Simulation summary

With r2SCAN+rVV10, we obtain for K5AsS4Br2 [Amm2] a net spin moment of 0.00 Bohr magnetons per atom.
With r2SCAN, we obtain for SnCu2O3 [Cmc21] a net spin moment of 0.00 Bohr magnetons per atom.
With r2SCAN+U with independent particles and r2SCAN+U's gap, where absorption reaches 1 per μm, we obtain for TiFeO3 [P-1] (remark: by direct transitions alone, 0.07 eV above the indirect gap) a threshold energy hν for an absorption coefficient of 1 per micron of 2.05 eV.
With r2SCAN+rVV10, we obtain for stannite-type InZn2CuS4 a crystallographic density D_x of 4.51 g/cm3, a formation energy with respect to competing phases of 5 meV atom⁻¹ and a cohesive energy (E_coh) of 3.60 eV atom⁻¹.
With r2SCAN, we obtain for spinel CdLu2S4 a crystallographic density D_x of 5.78 g/cm3, a formation energy with respect to competing phases of -23 meV atom⁻¹ and a cohesive energy (E_coh) of 4.97 eV atom⁻¹. Measurements on CdLu2S4 (Fd-3m) find a density of 5.85 g/cm³ (spinel).
Calculations on PbLi2GeS4 [I-42m] with HSE06 yield a theoretical energy gap of 3.06 eV. As measured, it has a band gap of 2.41 eV.
Calculations on the (0001) Cd3Sr4Si5 surface [P63/mmc] with r2SCAN yield a surface energy γ of 0.91 J m⁻².
Calculations on Hf2MgO5 [Cmcm] with HSE06 yield a theoretical energy gap of 6.45 eV.